First-principles data

At the GGA-PBEsol level, trigonal Be4CdZn3S8 (P3m1) shows a minimum optical phonon frequency ω_min at the Γ point (imaginary modes negative) of 34.94 cm⁻¹, an average high-frequency dielectric constant of 5.784, an orientation-averaged phonon thermal conductivity at 300 K of 13.78 W m-1 K-1, a lattice thermal conductivity perpendicular to the c axis at 300 K of 16.63 W m-1 K-1, a κ_L,c(300 K) of 8.069 W m-1 K-1 and an orientation-averaged phonon thermal conductivity at 300 K for isotopically pure material of 14.50 W m-1 K-1.

According to GW (G0W0@r²SCAN), rhombohedral GaAl4Sb3As2 (R3m) has a calculated E_g^dir of 0.910 eV.

According to rVV10, rhombohedral InSbGeS4 (R3m) has a volume per atom of 23.2 Å³/atom.

According to r²SCAN+D3(BJ)-ATM, tetragonal SrLiO2 (P4/mmm) has a formation energy per atom of -2.06 eV per atom.

According to HSE, rhombohedral PbBi2SnO6 (R3) (remark: doubtful) has a m_e* of 0.89 m_e.

According to GGA-PBEsol, TiS2 (Pa-3) (remark: without LO-TO splitting) has a highest phonon wavenumber at q = 0 (without LO–TO splitting) of 321 cm⁻¹.

According to CAM-B3LYP, Cu2SiO3 (Cmc21) (-0.8% biaxial strain in the (100) plane) has a calculated band gap of 6.09 eV.

At the HSE level, Ni7Al (I4/mmm) (+1.5% biaxial strain in the (100) plane, other dimensions held) shows a near-Fermi-level density of states (DOS, window half-width ≈ 0.2 eV) of 0.295 states/eV per atom, a spin polarisation in the vicinity of the Fermi level of -13.86 % and a highest spin moment of any atom of 0.994 Bohr magnetons.

At the HSE level, tetragonal ZrVSi (P4/nmm) shows a near-Fermi-level density of states (DOS, window half-width ≈ 0.2 eV) of 0.353 states/eV per atom.

At the r²SCAN level, zincblende HgSe shows a volume per atom of 29.6 Å³/atom. Experimentally, HgSe (F-43m) has a volume of 27.98 Å³/atom (diffraction).

At the PBE0 level, hexagonal Cd2MnS3 (P6_3mc) (+2% biaxial strain parallel to (11-20)) (remark: not the ground state) shows a net spin moment of 0.83 μ_B/atom.

According to r²SCAN+D4, orthorhombic Al2BiSbO8 (Immm) has a m_e* of 0.25 m_e.

At the HSE level, tetragonal KrH2 (P4_2/mnm) shows a calculated E_g^dir of 9.865 eV.

According to r²SCAN, Nb2SiGeSe2 (P-4m2) (remark: doubtful: it includes the strain energy of another functional's geometry) has an excess enthalpy over a mechanical mixture of P4/nmm NbSiSe and P4/nmm NbGeSe of -7.122 meV atom⁻¹.

According to GGA-PBEsol, rhombohedral K3Cu3P2 (R-3m) (at a pressure of 1 GPa) has a minimum optical phonon frequency ω_min at the Γ point (imaginary modes negative) of 88.33 cm⁻¹.

At the PET-OMat-S (machine-learned potential) level, tetragonal BaAu2Ga2 (I4/mmm) (+0.75% [001] uniaxial strain) (remark: without LO-TO splitting) shows a highest phonon wavenumber at q = 0 (without LO–TO splitting) of 147 cm⁻¹.

At the PET-OMat-S (machine-learned potential) level, TaPd (P4/nmm) (+3% biaxial strain in the (001) plane) shows a minimum optical phonon frequency ω_min at the Γ point (imaginary modes negative) of 117.6 cm⁻¹.

According to PET-MAD-S 1.6 (machine-learned potential), rhombohedral W4Pt (R-3m) has a volume per atom of 15.8 Å³/atom.

At the r²SCAN level, monoclinic K2CaCd2Te4 (C2/m) shows an ε_s of 11.7.

At the r²SCAN level, orthorhombic V5Ge (Cmmm) (at a pressure of 15 GPa) shows a volume per atom of 12.5 Å³/atom.

According to N12, tetragonal Na2HgTe2 (I4/mmm) (remark: doubtful) has an average high-frequency dielectric constant of 5.154 and a long-wavelength index of refraction (isotropic average) of 2.270.

According to GGA-PBEsol, orthorhombic TaZrTi2N4 (Pmm2) has a room-temperature resistivity of 21.9 uOhm cm.

At the WC level, monoclinic CsI2 (C2/m) shows a calculated band gap of 1.68 eV.

At the GGA-PBEsol level, Sc2NiPd (P4/mmm) shows a calculated band gap of 0.00 eV.